Comparing methods with experiment: band gap

HgTe (F-43m). Calculations give 0.00 eV with PBE0, 0.00 eV with DFT-PBEsol and 0.00 eV with DFT (LDA). Measurements give 0 eV (a semimetal, at an unstated temperature).

Sr2CuGaO3S (P4/nmm). Calculations give 1.98 eV with GLLB-SC, 0.77 eV with DFT-PBEsol and 1.19 eV with DFT-r2SCAN. Experiment gives 2.43 eV (powder, diffuse reflectance).

LiBa2GaS4 (P21/m). Calculations give 2.47 eV with r2SCAN+rVV10, 3.54 eV with TASK and 3.06 eV with DFT-HSE06. Measurements give 3.54 eV (diffuse reflectance).

Dion–Jacobson RbPb2Nb3O10. Calculations give 2.47 eV with DFT-HSE06 and 1.82 eV with DFT-r2SCAN. In the lab it is 2.6 eV.

Sr-åkermanite (Sr2MgSi2O7) (P-421m). Calculations give 4.52 eV with DFT-PBE, 7.05 eV with PBE0 and 4.51 eV with DFT-PBEsol. Experiment gives 7.29 eV (optical gap, powder, 10 K, host exciton peak in synchrotron VUV excitation spectrum) and 7.0 eV (optical gap, roughly, between 10 K and room temperature, from the excitation spectra of Eu²⁺).

ilmenite-type ZnSnO3 (R-3). Calculations give 3.02 eV with mBJ, 1.43 eV with DFT (LDA) and 3.46 eV with GW (G₀W₀@r2SCAN). In the lab it is 3.7 eV (optical gap, at an unstated temperature, by optical absorption).

Lu2O3 (Ia-3). Calculations give 6.03 eV with PBE0, 3.52 eV with DFT-PBEsol and 3.57 eV with DFT (LDA). In the lab it is 5.8 eV (cubic).

PbBi2Se4 (R-3m). Calculations give 0.34 eV with DFT-PBE, 0.90 eV with DFT-HSE06 and 0.00 eV with HSE06 with spin-orbit coupling. In the lab it is 0.32 eV.

β-Cu2Se. Calculations give 0.00 eV with DFT-HSE06, 0.00 eV with DFT-PBEsol and 0.00 eV with DFT-PBE. Measurements give 1.2 eV (fluorite, 300 K, direct, uncertain) and 1.25 eV (α).

KTA (KTiO(AsO4)). Calculations give 3.24 eV with DFT (LDA), 3.62 eV with DFT-r2SCAN and 5.03 eV with DFT-HSE06. In the lab it is 3.15 eV (optical gap, along c, polarized transmission) and 3.29 eV (optical gap, along a, polarized transmission).

Ga4SnSe7 (Pc). Calculations give 1.55 eV with DFT-PBE, 2.60 eV with DFT-HSE06 and 1.65 eV with DFT-PBEsol. Experiment gives 2.55 eV (monoclinic, single crystal).

CoP2 (P21/c). Calculations give 1.18 eV with PBE0, 0.53 eV with DFT (LDA) and 0.48 eV with DFT-PBE. Experiment gives 0.34 eV (powder, temperature dependence of resistivity).

B1-MoN (Fm-3m). Calculations give 0.00 eV with DFT (LDA), 0.00 eV with DFT-PBEsol and 0.00 eV with DFT-r2SCAN. Experiment gives 0 eV (B1, a metal, no gap).

Tl2CdSe4 (I-4). Calculations give 0.91 eV with DFT-HSE06, 0.84 eV with G0W0 with spin-orbit coupling and 0.48 eV with r2SCAN+rVV10. Experiment gives 0.84 eV (thiogallate type).

CoTa3S6 (P6322). Calculations give 0.00 eV with DFT-r2SCAN, 0.00 eV with DFT-PBE and 0.00 eV with DFT-HSE06. Experiment gives 0 eV (metallic, no gap).

DyFe2Ge2 (I4/mmm). Calculations give 0.00 eV with DFT-PBE. Experiment gives 0 eV (metallic, no gap).